{"formula": "Hf1 O8 Sn2 V1", "sg": "Immm, no. 71", "xc": "r2SCAN+rVV10", "remark": "doubtful", "directionally averaged hole effective mass (harmonic mean) [m_0]": 4.094}
{"formula": "Ca2SnO4", "sg": "Pbam", "lab value": "band gap = 5.05 eV", "xc": "TPSSh", "calculated E_gap [eV]": 4.04}
{"formula": "S3 Sb1 Y1", "sg": "P21/m, no. 11", "case": "Pb at the Sb position, 1 of 6 replaced", "xc": "r²SCAN", "unit-cell parameter a [angstrom]": 7.559, "unit-cell parameter b [angstrom]": 4.044, "c-axis length [angstrom]": 7.725, "mean dopant–neighbour distance over the 3 closest atoms [angstrom]": 2.791, "relative change in volume per atom [%]": 1.029}
{"formula": "TiNb3C2P2", "sg": "P3m1", "case": "(11-20) surface, 6.5 Å film", "xc": "HSE06", "D(E) averaged from about 0.2 eV below to about 0.2 eV above EF [states/eV per atom]": 0.411}
{"formula": "Pt1 V2", "sg": "Fmmm, no. 69", "case": "(001) slab, 5.9 Å thin film", "xc": "GGA-PBEsol", "D(E) averaged from about 0.2 eV below to about 0.2 eV above EF [states/eV per atom]": 1.459}
{"formula": "Ho1 Pd2 Si2", "sg": "I4/mmm, no. 139", "lab value": "volume = 17.34 Å³/atom (diffraction)", "xc": "GGA-PBEsol", "volume [Å3/atom]": 16.7}
{"formula": "Ag1 Au2 Ca2 In3 Y1", "sg": "Cm, no. 8", "case": "Hf at the Ca position, 1 of 6 replaced", "xc": "AM05", "remark": "doubtful: it includes the strain energy of another functional's geometry", "substitution energy E_sub [eV]": 0.77}
{"formula": "Ta5 Ti1", "sg": "P-6m2, no. 187", "xc": "GGA-PBEsol", "D(E) averaged from about 0.4 eV below to about 0.4 eV above EF [states/eV per atom]": 1.118}
{"formula": "Al1 Mn6 Sn5 Zr1", "sg": "P-6m2, no. 187", "xc": "r²SCAN", "magnetic moment [μB/atom]": 1.55}
{"formula": "Ca1 Ga2 Mg1", "sg": "Fm-3m, no. 225", "case": "(110) slab, 4.9 Å thin film", "xc": "SG4", "remark": "doubtful: it includes the strain energy of another functional's geometry", "specific surface energy [J m-2]": 0.72}
{"formula": "Au4 Sc5 Zr1", "sg": "P4/mmm, no. 123", "case": "Ag at the Au position (site 2 of 2), 1 of 16 replaced", "xc": "GGA-PBEsol", "D(E) averaged from about 0.4 eV below to about 0.4 eV above EF [states/eV per atom]": 0.947}
{"formula": "scheelite-type barium tungstate", "case": "Ca at the Ba position, 1 of 4 replaced", "xc": "LDA", "remark": "doubtful: it includes the strain energy of another functional's geometry", "substitution energy E_sub [eV]": 0.36}
{"formula": "La5 Lu3 O28 Si8", "sg": "P1, no. 1", "xc": "r²SCAN", "theoretical density [g cm⁻³]": 5.497, "average nearest-neighbor distance [angstrom]": 1.747, "unit-cell parameter a [angstrom]": 6.810, "unit-cell parameter b [angstrom]": 6.834, "c-axis length [angstrom]": 12.30, "mean nearest-neighbour (NN) distance of lutetium for a coordination number of 7 [angstrom]": 2.363}
{"formula": "Co2 Ga2 Ge1", "sg": "P-3m1, no. 164", "case": "(10-10) slab, 3.4 Å thin film", "xc": "WC", "work function [eV]": 4.54}
{"formula": "B1 P1 Ta4", "sg": "I422, no. 97", "xc": "SCAN+rVV10", "D(E) averaged from about 0.4 eV below to about 0.4 eV above EF [states/eV per atom]": 0.449}
{"formula": "Ti2WTa2C5", "sg": "R3m", "case": "neutral C vacancy (next to 3 Ta and 3 W), 40-atom cell", "xc": "OFR2", "D(E) averaged from about 0.4 eV below to about 0.4 eV above EF [states/eV per atom]": 0.333}
{"formula": "Bi2 O6 Sn1 Sr1", "sg": "R3, no. 146", "case": "neutral interstitial O, 30-atom host supercell", "xc": "HSE06", "calculated largest energy gap near the Fermi level [eV]": 3.839, "calculated energy of the lowest unoccupied state relative to the highest occupied state [eV]": 3.839}
{"formula": "NaMgLaWO6", "sg": "C2/m", "case": "Rb substituting for Na, 1 in 4", "xc": "r²SCAN", "unit-cell parameter a [angstrom]": 7.817, "unit-cell parameter b [angstrom]": 7.883, "c-axis length [angstrom]": 7.935, "mean dopant–neighbour distance over the 4 closest atoms [angstrom]": 2.762, "relative change in volume per atom [%]": 1.742}
{"formula": "C2 Sn2 Ta3 Ti1", "sg": "P3m1, no. 156", "case": "neutral C vacancy (next to 6 Ta), supercell size: 32 atoms, reference: pure elements", "xc": "PET-OMat-S (machine-learned potential)", "formation enthalpy [eV]": 2.01}
{"formula": "Zr5Al2Sb", "sg": "Fmmm", "case": "neutral Al vacancy, 32-atom cell, from the pure elements", "xc": "r²SCAN", "formation enthalpy [eV]": 2.59}
{"formula": "ordered In0.5Al0.5Se", "sg": "P-1, no. 2", "case": "(010) slab, 20.2 Å thin film", "xc": "GGA-PBEsol", "specific surface energy [J m-2]": 0.17}
{"formula": "C3 Si8 Sn3", "sg": "Cm, no. 8", "case": "neutral Si vacancy (site 3 of 8), 42-atom host supercell", "xc": "AM05", "D(E) averaged from about 0.4 eV below to about 0.4 eV above EF [states/eV per atom]": 0.253}
{"formula": "Ga1 Mo1 Ta2 Zn1", "sg": "Pmc21, no. 26", "xc": "r²SCAN", "theoretical density [g cm⁻³]": 12.45, "average nearest-neighbor distance [angstrom]": 2.512, "unit-cell parameter a [angstrom]": 3.474, "unit-cell parameter b [angstrom]": 6.750, "c-axis length [angstrom]": 6.747, "mean nearest-neighbour (NN) distance of gallium for a coordination number of 9 [angstrom]": 2.631}
{"formula": "Ag3 In1 Mg2", "sg": "Cmmm, no. 65", "case": "(010) slab, 13.9 Å thin film", "xc": "r²SCAN", "D(E) averaged from about 0.2 eV below to about 0.2 eV above EF [states/eV per atom]": 0.311}